Computed values

When RuAs2 (Pnnm) is measured, the density is 8.25 g/cm³ (marcasite, from X-ray cell). When marcasite-type RuAs2 (Pnnm, orthorhombic) is calculated with r2SCAN, the density is 8.24 g/cm³, the energy above competing phases is -139 meV/atom and the cohesive energy is 4.46 eV/atom.
We ran HSE06 on AuLu16Li15O32 (P1, triclinic) and found that its density is 7.58 g/cm³ and its energy above competing phases is 29 meV/atom.
We ran spin-polarised G0W0@HSE06 on NiAgF3 (R-3c, rhombohedral) (start: HSE06) and found that its margin from the conduction edge up to the lowest empty d level by G0W0 from HSE06 is 2.84 eV.
When Co8N (Fm-3m, cubic) is calculated with r2SCAN, the energy of formation is 0.1 eV per atom.
When Al3PdRe4 (P4/mmm, tetragonal) is calculated with PBE, the density is 13.44 g/cm³, the energy above competing phases is 18 meV/atom, the cohesive energy is 6.06 eV/atom and the states at Fermi level is 0.42 per eV per atom.
Measurements on CrLaSrO4 (tetragonal K2NiF4-type layered perovskite, I4/mmm) find an ordered moment of 2.25 μB (single crystal, for Cr, 4 K, single-crystal neutron diffraction). We ran PBE on CrLaSrO4 (I4mm, tetragonal) and found that its largest atomic moment is 2.17 μB, its magnetisation is 0.00 T and its lead of parallel spins over the best other order is -151 meV per magnetic atom.
When RhTe2I (Pca2_1, orthorhombic) is calculated with PBE+D3, the net moment is 0.0 μB per atom.
In the lab, Ga2CuO4 (amorphous) shows an optical gap of 3.59 eV (film, as-deposited by RF sputtering, not crystallized, Tauc plot). When Ga2CuO4 (I4_1/amd, tetragonal) is calculated with r2SCAN+rVV10, the computed band gap is 0.5 eV.
We ran HSE06 on In2Lu4O9 (C2/m, monoclinic) and found that its computed band gap is 3.9 eV.
When AuAgCs2F6 (P4/mmm, tetragonal) is calculated with r2SCAN+rVV10 (remark: the magnetic order is undecided), the net moment is 0.0 μB per atom.
We ran PBE on TaTlSe3 (P6_3mc, hexagonal) and found that its ratio of the density of states at the Fermi level to its mean on the emptier side is 0.31 and its mean density of states on the emptier side is 0.49 per eV per atom.
When K2BaSnTe4 (I-42m) is calculated with r2SCAN, the computed least direct gap is 1.21 eV.
We ran r2SCAN on Bi5Ca2 (P4/mbm, tetragonal) and found that its energy of formation is -0.4 eV per atom.
When Eu2(BO3)Br (P-3m1) is calculated with PBE, the volume is 18 Å³ per atom.
Experimentally, CdTe (F-43m) has a band gap of 1.5 eV (sphalerite, at Γ). We ran HSEsol on sphalerite-type CdTe and found that its computed band gap is 1.5 eV.
When NaOH (rhombic, Cmcm) is measured, the formation enthalpy is -425 kJ/mol (298 K). When NaOH (Pbcm) is calculated with r2SCAN+D3, the energy of formation is -1.5 eV per atom.